Simulation summary

Ga3AlP2As2 (space group P3m1), +0.8% uniaxial strain along [1-100] by GFN1-xTB (tight binding) => energy difference ΔE with respect to the unstrained lattice 0.392 meV/atom, axial stress under uniaxial loading (tensile positive) 0.716 GPa
Ba3Ca (space group Cmmm) by MS1 (remark: doubtful) => ⟨v$_F$⟩ 2.318 10⁵ m/s
ordered Rb$_{0.5}$Cs$_{0.5}$YSe$_2$ (space group P$\bar{6}$m2, No. 187) by PET-OMAD-S (machine-learned potential) => Hill shear modulus 22.06 GPa, polycrystalline Young's modulus (Hill) 55.28 GPa, stiffness matrix element C11 64.35 GPa, stiffness matrix element C12 23.08 GPa, stiffness matrix element C13 22.80 GPa, stiffness matrix element C33 70.26 GPa
In$_3$AuP$_2$Se$_2$ (space group P$\bar{4}$m2, No. 115) by DFT (r2SCAN) => theoretical band gap E$_g$ 0.0 eV
ordered Zr$_{0.5}$Ti$_{0.5}$SnSSe$_3$ (space group Cm, No. 8) by rVV10 (remark: doubtful: the cell and its end members may not have kept one structure) => energy relative to the composition-weighted average of TiSnSSe$_3$ and ZrSnSSe$_3$ in their P3m1 forms 2.210 meV/atom
NbTiSb (space group I4/mmm, No. 139) by vdW-DF3-opt2 => electronic DOS in a window of about ±0.2 eV centered on the Fermi energy 0.731 states/eV per atom
orthorhombic IrV, uniaxial [010] strain of +2.4%, laterally clamped by DFT (PBEsol) => min. optical phonon freq. at Γ (imag. as negative) 116.0 cm⁻¹
ordered ZrTa$_{0.5}$Nb$_{0.5}$Ge (space group P$\bar{4}$m2, No. 115) by DFT (PBEsol) => stiffness matrix element C33 328.6 GPa, stiffness matrix element C44 87.13 GPa, Drude plasma energy ħω_p averaged over directions 3.845 eV, ω$_p$ (basal plane) 4.335 eV, c-axis Drude plasma frequency 2.601 eV, direction-averaged ρλ 18.54 10⁻¹⁶ Ω m²
In3AlN3P (space group Cm) by MS-B86bl => formation energy per atom -0.1 eV atom⁻¹
Co$_3$TaTi$_4$ (space group P4/mmm, No. 123) by EAM (force field) => min. optical phonon freq. at Γ (imag. as negative) 78.43 cm⁻¹
Ag$_3$Co$_3$O$_4$ (space group R$\bar{3}$m, No. 166) by PET-OMat-S (machine-learned potential) (remark: not the ground state) => min. optical phonon freq. at Γ (imag. as negative) 18.03 cm⁻¹
TiGaSi (space group Cmcm) by PET-OMat-S (machine-learned potential) (remark: without LO-TO splitting) => ω$_{max}$(Γ) 389 cm⁻¹
InZnF$_6$ (space group R$\bar{3}$, No. 148), +1.8% shear, axes [0001] and [1$\bar{1}$00] by PET-MAD-S 1.6 (machine-learned potential) => min. optical phonon freq. at Γ (imag. as negative) 124.2 cm⁻¹
PtHfSi (space group F$\bar{4}$3m, No. 216), uniaxial [001] strain of +2%, laterally clamped by DFT (r2SCAN) => energy difference ΔE with respect to the unstrained lattice 5.563 meV/atom, axial stress under uniaxial loading (tensile positive) 4.742 GPa
ordered SrAgP$_{0.5}$Sb$_{0.5}$ (space group Amm2, No. 38) by rev-vdW-DF2 => volume 26 Å^3/atom
MnCuGa (space group P63/mmc), +1.6% biaxial strain in the (11-20) plane by SevenNet-l3i5 (machine-learned potential) => volume 14 Å^3/atom
InVAsF$_6$ (space group P3, No. 143) by DFT (LDA) (remark: doubtful) => electron effective mass 1.37 m_0
Ba$_3$GeN (space group Pm$\bar{3}$m, No. 221) by DFT (LDA) => electronic DOS in a window of about ±0.2 eV centered on the Fermi energy 1.360 states/eV per atom
ordered Cs$_{0.75}$Rb$_{0.25}$PbBr$_3$ (space group Pm, No. 6) by hybrid DFT (HSE06) => theoretical band gap E$_g$ 3.7 eV
RbTe (space group Pbam, No. 55) by DFT (PBEsol) => volume 38 Å^3/atom
Sn2ScSbS5 (space group R3m) by vdW-DF-cx (remark: doubtful: it includes the strain energy of another functional's geometry) => formation energy per atom -0.9 eV atom⁻¹
Pt$_3$Cs$_2$Se$_4$ (space group Fmmm, No. 69) by rev-vdW-DF2 => frequency of the highest optical mode at Γ in the computed cell 227.6 cm⁻¹
V$_2$Ta Laves phase (space group Fd$\bar{3}$m, No. 227), +1.6% equibiaxial strain in (111) by hybrid DFT (HSE06) => min. optical phonon freq. at Γ (imag. as negative) 128.0 cm⁻¹
Cu$_4$AuEr (space group F$\bar{4}$3m, No. 216), -1.2% equibiaxial strain in (001) by DFT (PBEsol) => ρ$_{calc}$ 12.09 g/cm3, average nearest-neighbor distance ⟨d$_{NN}$⟩ 2.575 Å, minimum first-shell coordination distance d$_{min}$ of Cu 2.425 Å, maximum first-shell Cu–neighbour separation r$_{max}$ 2.487 Å, strain perpendicular to the (001) plane 1.287 %
ZnCdMg$_4$O$_6$ (space group P$\bar{3}$m1, No. 164), -0.8% [0001] uniaxial strain by DFT (PBEsol) => min. optical phonon freq. at Γ (imag. as negative) 74.71 cm⁻¹, lattice thermal conductivity perpendicular to the c axis at 300 K 10.50 W m-1 K-1
Si$_4$C$_3$Ge (space group I$\bar{4}$2m, No. 121), +0.5% [110] uniaxial strain by DFT (r2SCAN) => energy difference ΔE with respect to the unstrained lattice 0.328 meV/atom, axial stress under uniaxial loading (tensile positive) 1.724 GPa
Al5PSb4 (space group I-4), -2.4% biaxial strain in the (001) plane by PET-OMAD-S (machine-learned potential) => energy difference ΔE with respect to the unstrained lattice 8.391 meV/atom, average in-plane normal stress (+ tensile, − compressive) -2.098 GPa
Ti$_6$Zr$_3$CN$_2$ (space group C2/m, No. 12) by PET-MAD-S 1.6 (machine-learned potential) => volume 15 Å^3/atom
NiSe (space group R$\bar{3}$m, No. 166) by optB86b-vdW => volume 18 Å^3/atom; vs experiment: NiSe (P63/mmc): volume = 15.55 Å³/atom (diffraction)
TaSi$_2$ (space group P4/nmm, No. 129), in the unit cell of TaGe$_2$ by r²SCAN+SOC => theoretical band gap E$_g$ 0.0 eV; vs experiment: unstrained TaSi2 (P6222): band gap = 0 eV (a metal, no gap)
La$_3$Sb$_2$S (space group P$\bar{3}$m1, No. 164) by DFT (PBEsol) => electrical resistivity at 300 K 44 uOhm cm
2H-CuAlO2 (space group P63/mmc) by PET-OMAD-S (machine-learned potential) => directionally averaged lattice thermal conductivity κ$_L$ at 300 K 46.59 W m-1 K-1, lattice thermal conductivity perpendicular to the c axis at 300 K 46.28 W m-1 K-1, lattice contribution to the c-axis thermal conductivity at 300 K 47.21 W m-1 K-1, isotopically pure lattice thermal conductivity κ$_{pure}$ at 300 K, averaged over x, y and z 47.09 W m-1 K-1; vs experiment: CuAlO2 (delafossite, R-3m): thermal conductivity = 3.5 W/(m K) (298 K), thermal conductivity = 3.5 W/(m K) (298 K, bulk material)